Calculated properties

compound	symmetry	experimental value	functional	computed band gap [eV]
Ni4Ge3Si	P21/m	-	r2SCAN meta-GGA	0.00
YBi(PO4)2	I-4m2	-	HSE06 hybrid DFT	6.24
TiVSe3	R-3, rhombohedral	-	r2SCAN meta-GGA	0.27
PtPS4	P-1, triclinic	-	HSE06 hybrid DFT	0.00
RbTlPuCl6	P-31c	-	HSE06 hybrid DFT	2.20
SrSb	P-62m, hexagonal	-	HSE06 hybrid DFT	0.31
CuCr2(P2O7)2	P21/c	-	HSE06 hybrid DFT	3.75
Rb3AsS4	I-43m	-	HSE06 hybrid DFT	3.34
LuNb3(PO4)6	R3, rhombohedral	-	r2SCAN meta-GGA	3.45
BaFe2(PO4)2	P1, triclinic	BaFe2(PO4)2 (R-3): optical gap 1.5 eV (optical spectroscopy)	HSE06 hybrid DFT	3.66
C4H8CuF2N2O2	P21/c, monoclinic	-	HSE06 hybrid DFT	3.86
K4P2Se6·4H2O	Cmce, orthorhombic	-	HSE06 hybrid DFT	2.99
Sc2Au3Zn	P-3m1, trigonal	-	r2SCAN meta-GGA	0.00
Ba3BiSb	P21/c, monoclinic	-	HSE06 hybrid DFT	0.83
ZnInF3	Pm-3m, cubic	-	HSE06 hybrid DFT	3.59
KCaAlF6	Imma, orthorhombic	-	HSE06 hybrid DFT	9.17
ScRuPdZn	Pmmm, orthorhombic	-	r2SCAN meta-GGA	0.00
CuInAl4Se8	C2	-	HSE06 hybrid DFT	1.74
LaCoAsN	P4/nmm, tetragonal	-	HSE06 hybrid DFT	0.00
NbPd14Ag	P4/mmm, tetragonal	-	r2SCAN meta-GGA	0.00
Na2BeH4	Pnma, orthorhombic	-	HSE06 hybrid DFT	5.57
LaPt2Zn5	Immm	-	r2SCAN meta-GGA	0.00
Fr2InGaCl6	Fm-3m, cubic	-	HSE06 hybrid DFT	2.40
PdPtCuGa	Pmmm, orthorhombic	-	r2SCAN meta-GGA	0.00
KInGa2Br8	P-3	-	HSE06 hybrid DFT	3.60
NbO2F	Ima2	NbO2F (alloy, Pm-3m): band gap 3.29 eV (UV-vis diffuse reflectance)	r2SCAN meta-GGA	2.73
Pb2ZrTiO6	Cm, monoclinic	-	GW (G0W0 from r2SCAN)	4.36
AgGaTe2	R3m, rhombohedral	AgGaTe2 (chalcopyrite, I-42d): band gap 1.32 eV (298 K, direct)	HSE06 hybrid DFT	0.00
Sb3O4F	Cc, monoclinic	-	HSE06 hybrid DFT	3.65
Bi3AsTe6	R3m, rhombohedral	-	HSE06 hybrid DFT	0.65
Cs2Al2O(PO4)2	P-1	-	HSE06 hybrid DFT	6.80
LaBiTe	P4/nmm	-	HSE06 hybrid DFT	0.00